Computed values

[GGA-PBEsol] K2LaN4Re (I-4): volume = 19.9 Å3/atom
[GGA-PBEsol] IrRuY (Imma), biaxially strained by -1.2% in the (001) plane: volume = 17.2 Å3/atom
[MACE-MPA-0 (machine-learned potential)] WIrNi4 (F-43m): volume = 12.0 Å3/atom
[rev-vdW-DF2] AgS2Sb (Pma2): volume = 21.8 Å3/atom; vs observed: AgS2Sb (C2/c): volume = 23.17 Å³/atom (diffraction)
[r2SCAN meta-GGA] AlAsGa6Sb6 (R3m): volume = 28.1 Å3/atom
[rSCAN] InS (Fm-3m), at a pressure of 1.5 GPa: volume = 21.8 Å3/atom; vs observed: InS (Pnnm) at ambient pressure: volume = 23.29 Å³/atom (diffraction)
[PET-OMat-S (machine-learned potential)] GeRuSm (P4/nmm): volume = 20.9 Å3/atom; vs observed: GeRuSm (Pnma): volume = 19.11 Å³/atom (diffraction)
[BEEF-vdW] Au5BiIn4 (P3m1): volume = 25.4 Å3/atom
[HSE06 hybrid DFT] β-ZrSi (Cmcm), -3% uniaxial strain along [001]: volume = 17.2 Å3/atom; vs observed: unstrained ZrSi (Cmcm): volume = 17.49 Å³/atom (diffraction)
[GGA-PBEsol] Cd3S4SeZn2 (Imm2): volume = 18.8 Å3/atom
[MACE-MPA-0 (machine-learned potential)] CoGaMnTi (F-43m): volume = 12.7 Å3/atom
[SevenNet-l3i5 (machine-learned potential)] spinel CdIn2O4 (Fd-3m), at a pressure of 12 GPa: volume = 13.4 Å3/atom; vs observed: CdIn2O4 (Fd-3m) at ambient pressure: volume = 13.75 Å³/atom (diffraction)
[PET-OMAD-S (machine-learned potential)] AuBiLaSb (Pmm2), -3% uniaxial deformation along [001]: volume = 25.9 Å3/atom
[MACE-MPA-0 (machine-learned potential)] Au2GaTe3 (Cc): volume = 31.2 Å3/atom
[WC] AlF6K2 (P-3m1), at a pressure of 20 GPa: volume = 10.4 Å3/atom
[optPBE-vdW] C2N2S (Cmce): volume = 20.0 Å3/atom; vs observed: C2N2S (Pbca): volume = 18.88 Å³/atom (diffraction)
[GFN1-xTB (tight binding)] Ge2Si11C (Imm2), at 6 GPa: volume = 19.3 Å3/atom
[r2SCAN+D3(BJ)] As8Te3 (R-3m), biaxially strained by -1.5% in the (0001) plane: volume = 24.0 Å3/atom
[r2SCAN meta-GGA] ThCr2Si2-type BaCu2S2: volume = 19.1 Å3/atom; vs observed: BaCu2S2 (Pnma): volume = 19.51 Å³/atom (diffraction)
[MS2] CdRb2Sb2Sr (P-4m2): volume = 38.8 Å3/atom
[HSE06 hybrid DFT] La2SiZn3 (Fmmm): volume = 22.9 Å3/atom
[r2SCAN meta-GGA] Fe8Ni3Pd2Rh3 (Amm2) (remark: doubtful: it relaxed to a cell whose proportions differ from the given one's by over 8%): volume = 12.8 Å3/atom
[HSE06 hybrid DFT] MoPd8 (I4/mmm), biaxially strained by +0.75% in the (001) plane: volume = 14.9 Å3/atom
[PET-OMat-S (machine-learned potential)] PtPd2Al (P4/mmm): volume = 14.9 Å3/atom
[MACE-MPA-0 (machine-learned potential)] CLu4O3 (Cmmm), biaxially strained by -3% in the (001) plane: volume = 12.9 Å3/atom
[HISS] CoInRuZr (F-43m): volume = 15.7 Å3/atom
[HSE06+D3] C3S8 (P-1): volume = 22.4 Å3/atom; vs observed: volume = 20.98 Å³/atom (diffraction)
[PET-OMAD-S (machine-learned potential)] AsGa3InP3 (R3m): volume = 22.0 Å3/atom
[SevenNet-0 (machine-learned potential)] O6PbSr2Zr (R3): volume = 14.9 Å3/atom
[PET-MAD-S 1.6+D3(BJ) (machine-learned potential)] Ba3Ti2O7 (Imm2), -3% biaxial strain in the (010) plane: volume = 13.6 Å3/atom
[GFN1-xTB (tight binding)] CuAu-ordered GaInP2: volume = 24.1 Å3/atom
[DFT-LDA] Ag2SbF8 (C2/m): volume = 13.4 Å3/atom